ordered ZnSe₀.₇₅Te₀.₂₅ (space group Pmm2)
functional: DFT (LDA)
Hill shear modulus: 29.80 GPa
modulus of elasticity (Hill average): 77.79 GPa
Poisson's ratio (Hill): 0.305
polycrystalline P-wave velocity: 4.350 km s⁻¹
polycrystalline shear wave velocity: 2.303 km s⁻¹

ordered Nb₀.₅Ta₀.₅Si (space group Pmmm)
functional: LAK
mean density of states in a window of roughly ±0.2 eV centred on EF: 0.427 states/eV per atom
avg. Fermi velocity vF: 7.923 10⁵ m/s

Ho3 Ni2 Pt1 Si3 (space group P6̄2m)
functional: DFT-PBE
E_f: -0.82 eV per atom

tetragonal Pt₂Si, at 5 GPa
functional: DFT-r2SCAN
cell volume per atom: 15.2 Å³ per atom
experimental value: Pt2Si (I4/mmm) at ambient pressure: volume 15.49 Å³/atom (diffraction)

Se5 Ta1 V1 (space group I4mm), at 3 GPa
functional: PW91
net magnetic moment μ: 0.06 Bohr magnetons per atom

Au1 O2 Y1 (space group P6₃/mmc), -1.5% biaxial strain in the (0001) plane
functional: DFT-PBE
cell volume per atom: 16.5 Å³ per atom

Ti2NbN3 (space group C2/m), C2/m order with 44% unlike pairs
functional: SevenNet-0 (machine-learned potential)
energy per atom referenced to the C2/m-ordered phase with 50% unlike pairs: -4.407 meV per atom

CaMn2PAs (space group I4mm)
functional: MACE-MPA-0 (machine-learned potential)
remark: doubtful: it relaxed to a cell whose proportions differ from the given one's by over 8%
K0: 63 GPa

ordered Ga₁.₅Al₀.₅O₃ (space group Cm)
functional: DFT-PBE
conduction-band effective mass: 0.26 m_e

Ge1 O3 Ti1 (space group Pm3̄m)
functional: DFT (LDA)
remark: doubtful
conduction-band effective mass: 0.58 m_e

sphalerite ZnSe
functional: SevenNet-l3i5 (machine-learned potential)
remark: without LO-TO splitting
ω_max(Γ): 186 cm⁻¹
experimental value: highest zone-centre phonon 205 cm⁻¹ (zinc blende, powder, 300 K, Raman scattering)

Ag1 Cd1 Ir1 Sn1 (space group P2₁), -1.6% biaxial strain in the (100) plane
functional: revPBE
computed energy gap: 0.00 eV

SnGeSiO6 (space group P2)
functional: DFT (LDA)
conduction-band effective mass: 0.47 m_e

Ga1 Hf2 Rh1 (space group Pmmm), on the lattice of Ti2RhGa
functional: DFT-PBEsol
mean density of states in a window of roughly ±0.2 eV centred on EF: 0.697 states/eV per atom
avg. Fermi velocity vF: 4.410 10⁵ m/s

Ag1 O3 P1 (space group R3m)
functional: SevenNet-l3i5 (machine-learned potential)
remark: doubtful: the cell is unstable against strain in DFT
second-order elastic constant C11: 10.55 GPa
second-order elastic constant C12: 70.24 GPa
second-order elastic constant C13: 9.97 GPa
second-order elastic constant C33: 31.15 GPa
second-order elastic constant C44: -37.98 GPa

Ni6 Si2 Y3 (space group Im3̄m)
functional: DFT-PBEsol
remark: doubtful: the average over energy may be far from the value at the Fermi level itself, and can even change the other way
mean density of states in a window of roughly ±0.4 eV centred on EF: 0.778 states/eV per atom

Br1 Cs2 I1 O6 (space group Cm), -1% biaxial strain in the (001) plane
functional: DFT-PBEsol
lowest q = 0 optical phonon frequency ν_opt (minus sign if imaginary): 52.44 cm⁻¹
ε∞ (isotropic average): 3.387
n_avg (long-wavelength limit, mean over directions): 1.840

Bi4 Cd1 Se8 Zn1 (space group C2)
functional: DFT-PBE
remark: doubtful: it includes the strain energy of another functional's geometry
E_f: -0.29 eV per atom

ordered In₀.₈Ga₀.₂P (space group Imm2), -3.6% uniaxial strain along [001], other dimensions held
functional: HSE06@PBE
computed smallest direct gap: 1.560 eV
experimental value: unstrained In0.8Ga0.2P (alloy, F-43m): band gap 1.54 eV (single crystal, 300 K, direct, absorption)

Al1 Lu2 Mn1 O6 (space group P4/mmm), on the lattice of La2MnAlO6
functional: DFT (LDA)
remark: doubtful
net magnetic moment μ: 0.26 Bohr magnetons per atom

Ca1 O2 Os1 Se1 (space group P4/mmm)
functional: DFT-PBE
unit-cell parameter a: 3.897 Å
c lattice constant: 5.553 Å
density ρ: 6.722 g cm⁻³
average nearest-neighbour interatomic distance: 2.271 Å
minimum first-shell distance around Ca: 2.755 Å
longest Ca–X distance (X = first-shell neighbor): 2.755 Å

ordered Sn₀.₂₅Si₀.₇₅ (space group Pm)
functional: DFT-PBEsol
density ρ: 3.626 g cm⁻³
average nearest-neighbour interatomic distance: 2.394 Å
unit-cell parameter a: 6.980 Å
b: 4.033 Å
c lattice constant: 9.907 Å
conventional unit cell angle β: 90.14 deg

normal spinel MgGa₂O₄, -3% biaxial strain in the (001) plane
functional: DFT-PBEsol
energy difference ΔE with respect to the unstrained lattice: 13.29 meV per atom
average in-plane normal stress (+ tensile, − compressive): -6.838 GPa

Mo1 Se1 Te3 W1 (space group P3m1)
functional: GW (G₀W₀@PBEsol)
computed energy gap: 0.99 eV